According to PET-OMAD-S (machine-learned potential), rhombohedral ordered HgSe0.2Te0.8 (R3m) has a bulk modulus B0 of 42 GPa.
At the GFN1-xTB (tight binding) level, InGaPAs (R3m) (+0.5% biaxial strain in the (0001) plane) shows a V/N of 25 Å3/atom.
According to DFT-LDA, La2LuAlO6 (R-3) (remark: doubtful) has a harmonic mean of the directional hole effective masses of 1.438 mₑ.
According to DFT-LDA, trigonal MnCr2P3 (P-3m1) has a density of states within about 0.4 eV of the Fermi energy of 0.783 states/eV per atom and a maximum site-projected spin moment of 0.000 μ_B.
According to rev-vdW-DF2, rammelsbergite (NiAs2) (Pnnm) has a V/N of 17 Å3/atom. Experimentally, it has a volume of 16.29 Å³/atom (diffraction).
At the DFT (PBEsol) level, trigonal diniobium carbide (Nb2C) (P-3m1) (+2.25% shear strain between [11-20] and [0001]) shows a density of states within about 0.2 eV of the Fermi energy of 0.460 states/eV per atom.
According to TPSS, B2 CuZr (-0.75% biaxial strain in the (001) plane) has a density of states within about 0.2 eV of the Fermi energy of 1.364 states/eV per atom and a Fermi velocity averaged over the Fermi surface of 2.995 10⁵ m/s.
According to DFT (PBE), HfTiSi4 (Amm2) (-1.5% biaxial strain in the (001) plane) has a density of states within about 0.2 eV of the Fermi energy of 0.230 states/eV per atom, an E(ε) − E(0) of 6.839 meV atom⁻¹ and an average in-plane stress (σxx + σyy)/2 (tensile > 0) of -4.788 GPa.
According to DFT (PBE), SiO2 (Fd-3m) (at 1.5 GPa) has a length of lattice vector a of 7.439 angstrom, a mass density of 1.939 g/cm³, a nearest-neighbor distance averaged over all atoms of 1.611 angstrom and a min. NN distance for Si of 1.611 angstrom. As measured, SiO2 (beta cristobalite, Fd-3m) at ambient pressure has a = 7.16 Å. As measured, SiO2 (β-cristobalite, Fd-3m) at ambient pressure has a density of 2.2 g/cm³ (high-temperature form).
At the DFT (PBE) level, orthorhombic In2NiCuAg4 (Pmm2) shows a V/N of 17 Å3/atom.
At the DFT-LDA level, Sn2Si3 (Imm2) (-0.5% biaxial strain in the (100) plane) shows a V/N of 25 Å3/atom.
According to GFN1-xTB (tight binding), hexagonal B6N5As (P-6m2) (remark: doubtful: it relaxed to a cell whose proportions differ from the given one's by over 8%) has a lowest zone-center optical phonon frequency (negative if imaginary) of -894.8 cm⁻¹.